DFT results

revPBE gives K3Cr2P3S12 (No. 14) (remark: it relaxed far from the starting structure) a m_spin(Cr) of 2.67 Bohr magnetons. revPBE gives Cr2N (No. 162) a m_spin(Cr) of 1.23 Bohr magnetons. B3LYP predicts that CrCl3 (C2/m) (remark: it relaxed far from the starting structure) has a m_spin(Cr) of 2.77 Bohr magnetons. As measured, CrCl3 (vacancy-ordered CdCl2 type) has an ordered moment of 3 μB (for Cr). AM05 gives Cr2AlC MAX phase (P63/mmc) a m_spin(Cr) of 0.00 Bohr magnetons and a m_spin(C) of 0.00 Bohr magnetons. HSEsol gives hexagonal CrH (P63/mmc) a m_spin(Cr) of 3.00 Bohr magnetons. rVV10 gives Cr2SiO4 (Fddd) a m_spin(Cr) of 2.58 Bohr magnetons. PBE0 gives LiCrGe2O6 (No. 14) a m_spin(Cr) of 2.40 Bohr magnetons. Measurements on it find an ordered moment of 2.33 μB (monoclinic pyroxene, low-temperature, powder, for Cr, neutron diffraction). rVV10 predicts that SmCrO3 (Pnma) (remark: 4f moments left out) has a m_spin(Cr) of 2.24 Bohr magnetons. optB86b-vdW gives pseudo-hollandite TlCr5Se8 a m_spin(Cr) of 2.69 Bohr magnetons. SCAN predicts that monoclinic CrS has a m_spin(Cr) of 3.29 Bohr magnetons. When it is measured, the ordered moment is 3.4 μB (for Cr, 77 K). r2SCAN-L predicts that CrF2 (No. 14) has a m_spin(Cr) of 3.04 Bohr magnetons. As measured, it has an ordered moment of 3.6 μB (for Cr, give or take 0.2, at 1.9 K, by neutron diffraction, on a powder). PBE+D3 gives rhombohedral CrBr3 (remark: D3 may have made this false) a m_spin(Cr) of 2.77 Bohr magnetons. As measured, CrBr3 (R-3) has an ordered moment of 2.83 μB (rhombohedral BiI3 type, for Cr, polarized neutron diffraction). rVV10 gives magnesiochromite (MgCr2O4) a m_spin(Cr) of 2.33 Bohr magnetons. As measured, MgCr2O4 (Fd-3m) has an ordered moment of 2.2 μB (spinel, for Cr). r2SCAN+U+rVV10 predicts that CrOCl (No. 59) has a m_spin(Cr) of 2.46 Bohr magnetons. PBE gives rutile CrO2 (P42/mnm) a m_spin(Cr) of 1.75 Bohr magnetons. SCAN gives rock-salt CrN (Fm-3m) a m_spin(Cr) of 2.30 Bohr magnetons. When it is measured, the ordered moment is 2.4 μB (for Cr, in the orthorhombic phase below the Néel point, by neutron diffraction). AM05 predicts that delafossite PdCrO2 has a m_spin(Cr) of 2.10 Bohr magnetons. In the lab, it shows an ordered moment of 2.2 μB (delafossite, single crystal, for Cr, 2 K, single-crystal neutron diffraction). HSE06 predicts that Cr2(SO4)3 (No. 148) has a m_spin(Cr) of 2.44 Bohr magnetons.